formula  symmetry  system  functional  remark  result  measured
ordered Pt$_2$Ge$_{0.5}$Si$_{0.5}$  C2/m  neutral germanium vacancy defect (Vac$_\text{Ge}$), 24-atom simulation cell  DFT (PBEsol)  -  density of states within about 0.4 eV of the Fermi level 0.332 states/eV per atom  -
ordered Hf$_{0.5}$Zr$_{0.5}$O$_2$ (100)  Pmmn  slab thickness = 3.6 Å  DFT (PBE)  -  ionization energy 6.36 eV  -
TiNbN$_2$ (001)  I4$_1$/amd  slab thickness = 4.3 Å  optB88-vdW  -  work function 3.26 eV  -
TiNbCo$_4$  F$\bar{4}$3m  molybdenum dopant on a niobium site (Mo$_\text{Nb}$), 1 of 4 replaced  DFT (PBEsol)  doubtful  net spin moment of the cell 3.078 μB  -
ZnI$_2$O$_6$  P3  neutral iodine vacancy defect (Vac$_\text{I}$) (site 2 of 2), 27-atom simulation cell  HSEsol  doubtful  calculated widest gap near the Fermi level 1.565 eV  undoped ZnI2O6 (P21): optical gap 3.9 eV (at room temperature, by optical absorption)
wulfenite (PbMoO$_4$)  -  -  WC  doubtful: it includes the strain energy of another functional's geometry  energy of formation -1.84 eV/atom  formation enthalpy -1051.9 kJ/mol (wulfenite, 298.15 K)
InScAl$_2$O$_6$ (010)  P2$_1$/c  slab thickness = 7.7 Å  HSE06 hybrid DFT  -  calculated band gap 4.01 eV  -
LaSc$_2$RuO$_6$  R3  germanium dopant on a ruthenium site (Ge$_\text{Ru}$), 1 of 4 replaced  r2SCAN meta-GGA  doubtful: it includes the strain energy of another functional's geometry  substitution energy -2.29 eV  -